{"compound": "Al₂GeSe", "space_group": "I4̄2d, tetragonal", "system": "under 4 GPa", "method": "evGW0@r²SCAN", "calculated E_g (direct) [eV]": 2.055}
{"compound": "LuScH₄F₂", "space_group": "I4/mmm, tetragonal", "system": "lattice fixed to that of LuAlH₄F₂", "method": "PBEsol", "calculated E_g (direct) [eV]": 1.673}
{"compound": "Hf₂Sn₃S₄Se₆", "space_group": "P3m1, trigonal", "system": "(0001)-plane biaxial strain: -1.5%", "method": "LDA", "remark": "doubtful: the gap is so narrow that the bands may be crossed or inverted", "calculated E_g (direct) [eV]": 0.833}
{"compound": "Pt2Ge2TeSe", "space_group": "P21", "method": "HSE06", "calculated E_g (direct) [eV]": 1.048}
{"compound": "Sr₂Ca₂SbBiO", "space_group": "I4mm, tetragonal", "method": "LAK", "calculated E_g (direct) [eV]": 1.177}
{"compound": "Ca2SnO4", "space_group": "Pbam", "system": "+3% biaxial strain in the (100) plane", "method": "SOGGA", "calculated E_g (direct) [eV]": 2.589, "measured": "unstrained Ca2SnO4 (Pbam): band gap 5.05 eV"}
{"compound": "Ag₃CuSe₂", "space_group": "R3̄m, rhombohedral", "method": "rVV10+SOC", "calculated E_g (direct) [eV]": 1.053}
{"compound": "Ge₂S₃Se", "space_group": "Cm, monoclinic", "method": "GW (G0W0 from HSE06)", "calculated E_g (direct) [eV]": 3.893}
{"compound": "Cs2InBiI6", "space_group": "Fm-3m", "system": "-3% biaxial strain in the (111) plane", "method": "TPSSh", "calculated E_g (direct) [eV]": 1.069}
{"compound": "cubic perovskite KNbO₃", "system": "under 16 GPa", "method": "HSE06", "calculated E_g (direct) [eV]": 3.725}
{"compound": "Cs₂LaYO₄", "space_group": "P2/m, monoclinic", "method": "SCAN0", "calculated E_g (direct) [eV]": 4.630, "median energy of optical excitations [eV]": 11.77}
{"compound": "Mg₄CdSnS₆", "space_group": "P2/m, monoclinic", "system": "lattice fixed to that of Mg₄CdZnS₆", "method": "SCAN0", "calculated E_g (direct) [eV]": 3.503}
{"compound": "Li2PbF6", "space_group": "R3", "method": "PBEsol+D3", "calculated E_g (direct) [eV]": 2.835}
{"compound": "Mg₆SSeTe₄", "space_group": "P3m1, trigonal", "method": "SCAN0", "calculated E_g (direct) [eV]": 3.634}
{"compound": "Ba₃SrZn₃H₁₄", "space_group": "P31m, trigonal", "method": "HSE06", "calculated E_g (direct) [eV]": 2.808}
{"compound": "Sn₇S₅SeTe", "space_group": "R3m, rhombohedral", "system": "lattice fixed to that of Pb₇S₅SeTe", "method": "HSE06", "calculated E_g (direct) [eV]": 0.537}
{"compound": "C₂H₅O₃Re", "space_group": "P2₁/c, monoclinic", "system": "under 4.5 GPa", "method": "HSE06+D3", "calculated E_g (direct) [eV]": 4.802}
{"compound": "In₇P₃As₃Sb", "space_group": "Imm2, orthorhombic", "system": "shear strain of +2.25% between the [100] and [001] directions", "method": "HSE06", "calculated E_g (direct) [eV]": 0.496}
{"compound": "AgNCO", "space_group": "P2₁/m, monoclinic", "system": "under 3 GPa", "method": "HSE06+D3", "calculated E_g (direct) [eV]": 4.645}
{"compound": "MgSc₂SiSe₆", "space_group": "R3̄, rhombohedral", "method": "GW (G0W0 from r²SCAN)", "calculated E_g (direct) [eV]": 1.697}
{"compound": "PbAg₂SnS₄", "space_group": "I222, orthorhombic", "system": "lattice fixed to that of CaAg₂SnS₄", "method": "PBEsol", "calculated E_g (direct) [eV]": 0.558}
{"compound": "C₂H₈N₂", "space_group": "P2₁/c, monoclinic", "system": "under 2 GPa", "method": "HSE06+D3", "calculated E_g (direct) [eV]": 6.042}
{"compound": "chalcopyrite AgAlS₂", "space_group": "I4̄2d, tetragonal", "system": "shear strain of +3% between the [110] and [001] directions", "method": "DD-RSH-CAM", "remark": "doubtful: differences from other cells or methods may come from unequal k-meshes, smearings or other settings", "calculated E_g (direct) [eV]": 3.673, "measured": "unstrained AgAlS2 (chalcopyrite, I-42d): band gap 3.13 eV"}
{"compound": "Pb₂ZrSnO₆", "space_group": "Pm, monoclinic", "system": "(001)-plane biaxial strain: +1.5%", "method": "r²SCAN", "calculated E_g (direct) [eV]": 2.959}
{"compound": "R-Nb₂O₅", "space_group": "C2/m, monoclinic", "system": "(100)-plane biaxial strain: -1.5%", "method": "HSE06", "calculated E_g (direct) [eV]": 4.422, "directional harmonic mean hole mass ⟨1/m_h*⟩⁻¹ [m₀]": 1.841, "measured": "unstrained Nb2O5 (orthorhombic, Pbam): band gap 3.5 eV"}
{"compound": "C11H17NO3", "space_group": "P1", "method": "HSE06+D3(BJ)", "calculated E_g (direct) [eV]": 5.651}
{"compound": "Pb₃Hg₂S₅", "space_group": "I4/mmm, tetragonal", "method": "r²SCAN+rVV10", "remark": "doubtful: the gap is so narrow that the bands may be crossed or inverted", "calculated E_g (direct) [eV]": 0.888}
{"compound": "C20H10N2", "space_group": "P-1", "system": "at 4 GPa", "method": "HSE06+D3", "remark": "doubtful: the cell isn't fully relaxed", "calculated E_g (direct) [eV]": 1.258}
{"compound": "BaPtTeS₆", "space_group": "P312, trigonal", "method": "DD-RSH-CAM", "calculated E_g (direct) [eV]": 1.682}
{"compound": "CaF₂", "space_group": "Fm3̄m, cubic", "system": "-0.5% axial strain in the [111] direction", "method": "LDA", "calculated E_g (direct) [eV]": 7.195, "measured": "unstrained CaF2 (Fm-3m): smallest direct gap 12.1 eV (far-UV reflectance)"}
{"compound": "BrI", "space_group": "Cmcm", "method": "revPBE0", "calculated E_g (direct) [eV]": 3.287}
{"compound": "Hf₃ZrO₈", "space_group": "Amm2, orthorhombic", "method": "HISS", "calculated E_g (direct) [eV]": 7.111}